Simulation summary

Experimentally, Cs2AgBiBr6 (cubic double perovskite, Fm-3m) has an ionisation energy of 5.75 eV (film, UPS). r2SCAN+rVV10 predicts that a (1 0 0)-oriented elpasolite Cs2AgBiBr6 surface (top layer half a layer of Cs2Br2, then AgBiBr4, from the bulk band edges) has an E_vac − E_VBM of 4.70 eV.